Computed values

Calculations on SrSb2Cr2O8 (R-3) with r2SCAN yield a maximum local spin moment of 2.870 μB.

Calculations on MgY2GeS6 (P-6m2) (at 2 GPa) with PBE yield a ΔV/V of -3.153 %.

With HSE06@PBE, we obtain for a nanosheet of Sn3CaO4 a computed band-gap energy of 2.6 eV.

With HSE06@PBE, we obtain for ordered Ga0.5AlIn0.5O3 (R3) (shear strain of +2.25% between the [1-100] and [0001] directions) a computed band-gap energy of 4.9 eV.

Calculations on ZnSiN2 (R3m) with PBE yield a computed lowest direct bandgap of 0.583 eV.

Calculations on NbInS4 (R-3m) (under an applied pressure of 10 GPa) with PBE yield a computed band-gap energy of 0.0 eV.

Calculations on C14 Mg2Sr (P6_3/mmc) (in the unit cell of BaMg2) with r²SCAN+SOC yield a mean density of states in a window of roughly ±0.4 eV centred on EF of 0.675 states/eV per atom.

Calculations on zinc-blende GaN (F-43m) with PET-OMAD-S+D3(BJ) (machine-learned potential) yield a formation energy per atom of -0.7 eV/atom. As measured, GaN (P63mc) has a formation enthalpy of -0.67 eV per atom (a quantity whose measured values have been debated).